Q: What does DFT-r2SCAN give for a Cr substitutional on Mn (7-fold site) in MnSe (Pmm2) (1 of 12 replaced)?
A: The a-axis length is 3.766 Å, the b is 11.58 Å, the cell parameter along the c axis is 6.468 Å, the ⟨d⟩ from the doped site to its 7 NNs is 2.780 Å and the per-atom volume change ΔV/V0 is -1.207 %.

Q: What does DFT-r2SCAN give for Zn5SSe3Te (R3m)?
A: The a-axis length is 4.034 Å and the cell parameter along the c axis is 49.39 Å.

Q: What does DFT-r2SCAN give for Np (P4/nmm)?
A: The a-axis length is 4.570 Å and the cell parameter along the c axis is 3.476 Å.
Measurements on Np (P4/nmm) find a = 4.9, c = 3.39 Å (β (Ad), form stable at 278-540 C).

Q: What does DFT-r2SCAN give for Pt substituting for Pd in ScPdP (P31m) (1 in 9)?
A: The a-axis length is 6.598 Å, the cell parameter along the c axis is 3.783 Å, the ⟨d⟩ from the doped site to its 12 NNs is 2.831 Å and the per-atom volume change ΔV/V0 is 0.041 %.

Q: What does DFT-r2SCAN give for a Sb substitutional on Si in Ag₂In₂SiS₆ (Cc) (1 of 4 replaced)?
A: The a-axis length is 12.32 Å, the b is 7.253 Å, the cell parameter along the c axis is 12.30 Å, the ⟨d⟩ from the doped site to its 4 NNs is 2.441 Å and the per-atom volume change ΔV/V0 is 2.018 %.

Q: What does r2SCAN+rVV10 give for a Pb substitutional on In in CaInCl₃ (Cmcm) (1 of 6 replaced)?
A: The a-axis length is 3.999 Å, the b is 13.39 Å, the cell parameter along the c axis is 10.36 Å and the per-atom volume change ΔV/V0 is 0.437 %.

Task: estimate the DFT-r2SCAN result for a Cd substitutional on Lu in Sr₂LuBiO₆ (C2/m) (1 of 4 replaced).
Answer: a-axis length 10.19 Å, b 5.896 Å, cell parameter along the c axis 5.944 Å, ⟨d⟩ from the doped site to its 6 NNs 2.230 Å and per-atom volume change ΔV/V0 0.151 %

Q: What does DFT-r2SCAN give for a Hf substitutional on Sc in CaScPt₂Ga₂ (P3̄m1) (1 of 6 replaced)?
A: The a-axis length is 4.379 Å, the cell parameter along the c axis is 6.981 Å, the ⟨d⟩ from the doped site to its 12 NNs is 2.902 Å and the per-atom volume change ΔV/V0 is 0.148 %.

Task: estimate the DFT-r2SCAN result for Ru3Co (P-6m2).
Answer: a-axis length 2.677 Å and cell parameter along the c axis 8.339 Å

Task: estimate the DFT-r2SCAN result for MgHf3Pd12 (P4/mmm).
Answer: a-axis length 3.973 Å and cell parameter along the c axis 15.87 Å

Q: What does DFT-r2SCAN give for Sb substituting for P (8-fold site) in Sr2HgP2 (Cmc21) (1 in 12)?
A: The a-axis length is 4.374 Å, the b is 16.64 Å, the cell parameter along the c axis is 7.584 Å, the ⟨d⟩ from the doped site to its 8 NNs is 3.200 Å and the per-atom volume change ΔV/V0 is 2.141 %.

Task: estimate the DFT-r2SCAN result for a Pd substitutional on Ni in LaNiO₃ (R3̄c) (1 of 8 replaced).
Answer: a-axis length 5.471 Å, cell parameter along the c axis 13.13 Å, ⟨d⟩ from the doped site to its 6 NNs 2.024 Å and per-atom volume change ΔV/V0 1.997 %

Q: What does DFT-r2SCAN give for a Bi substitutional on Hf in HfTi₄N₅ (I4/mmm) (1 of 5 replaced)?
A: The a-axis length is 3.071 Å, the cell parameter along the c axis is 21.67 Å, the ⟨d⟩ from the doped site to its 6 NNs is 2.302 Å and the per-atom volume change ΔV/V0 is 2.217 %.

Task: estimate the DFT-r2SCAN result for a Br substitutional on I in RbH₂SeI (Pmma) (1 of 8 replaced).
Answer: a-axis length 10.11 Å, b 5.243 Å, cell parameter along the c axis 6.306 Å, ⟨d⟩ from the doped site to its 2 NNs 2.606 Å and per-atom volume change ΔV/V0 -1.001 %

Q: What does DFT-r2SCAN give for Mg2RuH4 (Cmcm)?
A: The a-axis length is 6.974 Å, the b is 8.359 Å and the cell parameter along the c axis is 4.790 Å.
In experiments on it, a = 6.971, b = 8.37, c = 4.8 Å (diffraction, on the paper's own axes).

Task: estimate the DFT-r2SCAN result for a Be substitutional on O in 2H-BaNiO₃ (P6₃/mmc) (1 of 18 replaced).
Answer: a-axis length 5.652 Å, cell parameter along the c axis 4.916 Å, ⟨d⟩ from the doped site to its 2 NNs 1.418 Å and per-atom volume change ΔV/V0 2.685 %

Q: What does DFT-r2SCAN give for a Ru substitutional on Si in tetragonal FeSi₂ (1 of 16 replaced)?
A: The a-axis length is 2.673 Å, the cell parameter along the c axis is 5.187 Å and the per-atom volume change ΔV/V0 is 1.002 %.

Q: What does DFT-r2SCAN give for La₂Sc₂BiSb (I4mm)?
A: The a-axis length is 4.574 Å, the cell parameter along the c axis is 16.90 Å, the density is 6.559 g/cc, the avg. NN distance rNN is 3.164 Å and the average distance between Sc and its 12 nearest neighbours is 3.355 Å.

Q: What does DFT-r2SCAN give for a Cu substitutional on Fe in FeCo₂S₄ (I4₁/amd) (1 of 4 replaced)?
A: The a-axis length is 6.584 Å, the cell parameter along the c axis is 9.333 Å, the ⟨d⟩ from the doped site to its 4 NNs is 2.231 Å and the per-atom volume change ΔV/V0 is 1.583 %.

Task: estimate the rVV10 result for UO₂Br (Cmcm).
Answer: a-axis length 4.169 Å, b 20.17 Å, cell parameter along the c axis 4.023 Å, density 6.869 g/cc, avg. NN distance rNN 2.335 Å and mean interlayer spacing ⟨d⟩ 10.09 Å
In experiments on UO2Br (Cmcm), a = 4.106, b = 20.2, c = 3.98 Å (diffraction, on the paper's own axes).

Q: What does DFT-r2SCAN give for a Sr substitutional on La in double perovskite MgLa₂ZrO₆ (1 of 8 replaced)?
A: The a-axis length is 5.678 Å, the b is 5.782 Å, the cell parameter along the c axis is 9.854 Å, the ⟨d⟩ from the doped site to its 8 NNs is 2.692 Å and the per-atom volume change ΔV/V0 is 0.062 %.

Q: What does DFT-r2SCAN give for a Rh substitutional on Ir in skutterudite IrAs₃ (1 of 8 replaced)?
A: The a-axis length is 8.513 Å, the ⟨d⟩ from the doped site to its 6 NNs is 2.450 Å and the per-atom volume change ΔV/V0 is -0.045 %.

Q: What does DFT-r2SCAN give for a Cr substitutional on Mo (site 2 of 2) in Mo₂Ru₃Co₃ (P6̄m2) (1 of 6 replaced)?
A: The a-axis length is 5.290 Å, the cell parameter along the c axis is 4.149 Å, the ⟨d⟩ from the doped site to its 12 NNs is 2.599 Å and the per-atom volume change ΔV/V0 is -1.228 %.

Task: estimate the DFT-r2SCAN result for Al substituting for Mn in MnCo2Ge (Fm-3m) (25% Al).
Answer: a-axis length 5.686 Å, ⟨d⟩ from the doped site to its 8 NNs 2.454 Å and per-atom volume change ΔV/V0 0.052 %